With PBE, we obtain for HgMg2SeTe2 [I-4m2] ((001) plane strained biaxially by +1.2%) (remark: without LO-TO splitting) a highest optical phonon frequency at Γ of 259 cm-1.

Calculations on HgAu3MnBe3 [R3] with PBE yield a N(E) within ~0.4 eV of EF of 0.321 states/eV per atom and a highest spin magnetic moment among all atomic sites of 3.623 μ_B.

Calculations on NbHfN2 [P4/mmm] with PBEsol yield an atomic volume of 10.9 Å3/atom.

With r2SCAN, we obtain for an ultrathin sheet of AlN an EA of 2.09 eV.

Calculations on CoGe [F-43m] with PW91 (remark: doubtful: it includes the strain energy of another functional's geometry) yield an E_f of 0.48 eV per atom.

Calculations on GaIn3Te4 [I422] ((001) plane strained biaxially by +2%) with LDA yield an energy difference ΔE with respect to the unstrained lattice of 3.783 meV/atom and a mean in-plane stress (negative in compression) of 1.045 GPa.

With PBE, we obtain for Cd6SeTe5 [P-3m1] an atomic volume of 28.0 Å3/atom.

With MS2, we obtain for zinc-blende AlAs [F-43m] (at 3 GPa) a computed Eg^dir of 3.047 eV. In the lab, AlAs (F-43m) at ambient pressure shows a smallest direct gap of 3.0 eV (298 K).

With PBEsol, we obtain for SnK4P2 [R-3m] a bulk elastic modulus of 16 GPa.

With AM05, we obtain for NaBaTiBiO6 [F-43m] an atomic volume of 13.3 Å3/atom.

With RPBE, we obtain for InBN2 [R3m] (remark: doubtful: it includes the strain energy of another functional's geometry) an E_f of 0.35 eV per atom.

With PBE, we obtain for MgSiN2 [P3m1] (remark: without LO-TO splitting) a highest optical phonon frequency at Γ of 1026 cm-1. Experiment gives MgSiN2 (wurtzite-derived orthorhombic, Pna21) a highest zone-centre phonon of 1026 cm⁻¹ (powder, Raman).